| formula | symmetry | theory | result | experiment |
|---|---|---|---|---|
| BeAl2Se4 | I-4 | HSE06 | calculated energy band gap 3.28 eV | - |
| BaO2 | #62 | r2SCAN | heat of formation -2.06 eV atom⁻¹ | BaO2 (I4/mmm): formation enthalpy -630.1 kJ/mol (298 K) |
| Pb2CdCl2F4 | #139 | a hybrid's calculation of manganese's light (HSE06 ΔSCF on r²SCAN+U's structure, scaled to measurement) | emission energy E_em of Mn²⁺ 2.34 eV | - |
| HfTe2 | #186 | optB88-vdW | heat of formation -0.83 eV atom⁻¹ | - |